rSCAN predicts that the (11-20) surface plane of trigonal Ga2AlP2As (P3m1, trigonal) (3.9 Å slab) has a theoretical VBM–CBM gap of 2.2 eV.

PBEsol predicts that PbSrHf2O6 (P4/mmm) has a theoretical VBM–CBM gap of 3.0 eV.

PBE+U predicts that α-FeSO4 has a theoretical VBM–CBM gap of 3.5 eV.

r²SCAN+D3(BJ) gives the (11-20) surface of InGaPAs (P3m1) (6.2 Å film) a theoretical VBM–CBM gap of 1.3 eV.

HSE06@PBE gives tetragonal Mg2SSe (P4/mmm, tetragonal) a theoretical VBM–CBM gap of 3.1 eV.

rVV10 predicts that monoclinic InGaSe2 (Pm, monoclinic) has a theoretical VBM–CBM gap of 0.3 eV.

LDA predicts that ilmenite-type MgGeO3 (R-3) has a theoretical VBM–CBM gap of 3.7 eV. In the lab, MgGeO3 (Pbca) shows an optical gap of 5.68 eV (polycrystal, 295 K, diffuse reflectance).

r2SCAN gives HfWC (P3m1) a theoretical VBM–CBM gap of 0.0 eV.

PBE0@PBE gives the (010) surface of MgBe3O4 (Cm) (5.7 Å film) a theoretical VBM–CBM gap of 6.5 eV.

LAK predicts that the (11-20) surface plane of wurtzite AlN (P63mc, hexagonal) (11.0 Å slab) has a theoretical VBM–CBM gap of 3.5 eV. As measured, bulk AlN (wurtzite, P63mc) has a band gap of 6.2 eV (300 K, direct).

LDA gives the (110) surface of WMoN2 (Pmm2) (7.0 Å film) a theoretical VBM–CBM gap of 0.0 eV.

HSE06@PBE predicts that the (10-10) surface plane of trigonal AlIn5N6 (P31m, trigonal) (10.5 Å slab) has a theoretical VBM–CBM gap of 1.3 eV.

HSE06+D4 gives orthorhombic In3PSbAs (Pmm2, orthorhombic) a theoretical VBM–CBM gap of 0.4 eV.

PBE+D3(BJ) predicts that the (100) surface plane of tetragonal CuBiOTe (P4/nmm, tetragonal) (8.0 Å slab) (remark: doubtful: the gap is so narrow that the bands may be crossed or inverted) has a theoretical VBM–CBM gap of 0.1 eV. When bulk CuBiOTe (P4/nmm) is measured, the optical gap is 0.4 eV (optical absorption).

HSE06@PBE predicts that a sheet of Hf2ZrSe6 (C2/m) (2 layers) has a theoretical VBM–CBM gap of 1.1 eV.

PBE predicts that tetragonal CeSnO4 (I41/amd, tetragonal) has a theoretical VBM–CBM gap of 1.5 eV.

PBEsol predicts that the (11-20) surface plane of hexagonal TiNbInC (P-6m2, hexagonal) (6.3 Å slab) has a theoretical VBM–CBM gap of 0.0 eV.

optB88-vdW gives an ultrathin sheet of trigonal ZrSeTe (P3m1, trigonal) (3 layers thick) a theoretical VBM–CBM gap of 0.0 eV.

RPBE predicts that the (111) surface plane of fluorite-type CoSi2 (15.3 Å slab) has a theoretical VBM–CBM gap of 0.0 eV.

r2SCAN gives Pt2Bi3Sb (R-3) a theoretical VBM–CBM gap of 0.0 eV.

WC predicts that a slab model of the (110) surface of Fe (around 8 angstroms thick, outermost iron swapped out for nickel) has a theoretical VBM–CBM gap of 0.0 eV.

HSE06@PBE predicts that HfZr2GeO8 (Pmmm) has a theoretical VBM–CBM gap of 3.2 eV.

mBJ gives tetragonal ScSiGeNbO8 (I-4m2, tetragonal) a theoretical VBM–CBM gap of 4.0 eV.

HSE06@PBE gives 3R-MoS2 (R3m) a theoretical VBM–CBM gap of 1.4 eV.

LDA gives the (10-10) surface of Pd2Si (P-62m) (11.1 Å film) a theoretical VBM–CBM gap of 0.0 eV. Experimentally, bulk Pd2Si (P-62m) has a band gap of 0 eV (a metal, no gap).

LDA gives Li2TaNbO6 (R-3) a theoretical VBM–CBM gap of 2.7 eV.

HSEsol gives monoclinic NaLiNb2O6 (C2/c, monoclinic) a theoretical VBM–CBM gap of 5.2 eV.

r2SCAN gives a sheet of In2AsBi (P4mm) (2 layers) a theoretical VBM–CBM gap of 0.0 eV.

HSE06@PBE predicts that the (11-20) surface plane of rhombohedral CdZnSeTe (R3m, rhombohedral) (19.7 Å slab) has a theoretical VBM–CBM gap of 1.7 eV.

HSE06@PBE predicts that the (010) surface plane of gamma-TeO2 (P212121, orthorhombic) (7.7 Å slab) has a theoretical VBM–CBM gap of 4.3 eV. In the lab, bulk TeO2 (α, P41212) shows an optical gap of 3.75 eV.

HSE06@PBE predicts that the (110) surface of zinc-blende MgSe (F-43m) (8.4 Å film) has a theoretical VBM–CBM gap of 3.7 eV. In the lab, bulk MgSe (zinc blende, F-43m) shows a band gap of 4.05 eV (300 K).

PBE+D3(BJ) gives monoclinic MoWS4 (C2/m, monoclinic) a theoretical VBM–CBM gap of 0.8 eV. As measured, MoWS4 (alloy, P63/mmc) has a band gap of 1.4 eV (photoluminescence at ambient conditions).